DFT results

| Crystal | Space group | Case | Theory | Calculated smallest direct gap [eV] | experimental value |
|---|---|---|---|---|---|
| antifluorite Na2Te | - | - | GW (G0W0@PBE) | 3.359 | - |
| CsCl | P63/mmc, #194 | - | HSE06@PBE | 5.747 | CsCl (Pm-3m): band gap = 8.2 eV |
| GaY3N4 | P-43m, #215 | - | PBE0 | 2.229 | - |
| Cu2InGaTe4 | I-4 | +1.5% uniaxial strain along [001] | PBE0 | 1.707 | Cu2InGaTe4 (alloy, I-42d): band gap = 1.27 eV (film, optical absorption) |
| GeSi7 | Pmm2, #25 | at 1 GPa | HSE06@PBE | 1.200 | - |
| AlGaAs2 | P-4m2, #115 | -0.8% biaxial strain in the (001) plane | HSE06@PBE | 1.949 | - |
| In3AlGa2As6 | P31m, #157 | - | r2SCAN | 0.448 | - |
| PbTiO3 | Amm2 | on the lattice of PbZrO3 | r²SCAN+rVV10 | 3.150 | - |